Crystal & Symmetry & System & Functional & Near-Fermi-level density of states (DOS, window half-width ≈ 0.2 eV) [states/eV per atom] & ⟨vF⟩ [10⁵ m/s] & Spin polarization ratio near the Fermi energy [%] & Largest single-site spin moment (m_max) [Bohr magnetons] & measured \\
\hline
Co2FeSi & Fm-3m & +3% uniaxial strain along [111] & MGGAC & 0.161 & 9.575 & 75.20 & 3.137 & unstrained Co2FeSi (L2_1 full Heusler, Fm-3m): ordered moment 2.6 μB (for Fe, 300 K, XMCD at L2) \\